{"formula": "ordered GaTe0.5Se0.5", "case": "free-standing 2D crystal", "xc": "HSE06 hybrid DFT", "calculated band gap [eV]": 1.99}
{"formula": "barium titanium tin oxide (Ba2TiSnO6)", "sg": "P4/mmm", "case": "-3% biaxial strain in the (110) plane, other dimensions held", "xc": "DFT-LDA", "calculated band gap [eV]": 1.91}
{"formula": "3C-carborundum", "sg": "F-43m", "xc": "HSE06@PBE", "calculated band gap [eV]": 2.25, "measured": "band gap = 2.2 eV (β (cubic, diamond-type))"}
{"formula": "cadmium mercury sulfide (Cd2HgS3)", "sg": "I-4m2", "xc": "DFT (PBEsol)", "calculated band gap [eV]": 0.44}
{"formula": "thortveitite-type Mg2As2O7", "sg": "C2/m", "case": "-2% uniaxial strain along [100]", "xc": "HSE06@PBE", "calculated band gap [eV]": 4.94}
{"formula": "Sn2Si2Ge3C", "sg": "Cm", "case": "+3% biaxial strain in the (100) plane, other dimensions held", "xc": "DFT (PBE)", "calculated band gap [eV]": 0.00}
{"formula": "Cu3Au-type TiZn3", "xc": "LDA+SOC", "calculated band gap [eV]": 0.00}
{"formula": "MgZnO2", "sg": "R3m", "case": "+1.6% biaxial strain in the (0001) plane, other dimensions held", "xc": "HSE06@PBE", "calculated band gap [eV]": 3.24, "measured": "MgZnO2 (alloy, P63mc): band gap = 4.5 eV (film)"}
{"formula": "LiYSeTe", "sg": "P3m1", "xc": "HSE06 hybrid DFT", "calculated band gap [eV]": 1.74}
{"formula": "In6AlP4As3", "sg": "R3m", "case": "+1% uniaxial strain along [0001]", "xc": "DFT-LDA", "calculated band gap [eV]": 0.15}
{"formula": "ordered Ge0.75Si0.25", "sg": "P63mc", "case": "+4.5% shear strain between [0001] and [1-100]", "xc": "PBE0", "calculated band gap [eV]": 1.25}
{"formula": "sinoite (disilicon dinitride oxide)", "case": "+1% biaxial strain in the (001) plane", "xc": "HSE06@PBE", "calculated band gap [eV]": 6.36}